First-principles data

Co2Ni2SiGe3 in P1, 2 + 2 superlattice | PET-OMat-S (machine-learned potential) | bulk modulus B_0: 153 GPa
fluorite-type strontium chloride in Fm3̄m | r2SCAN meta-GGA | bulk modulus B_0: 37 GPa; vs lab value: bulk modulus = 34.3 GPa (195 K, from ultrasonic pulse-echo elastic constants)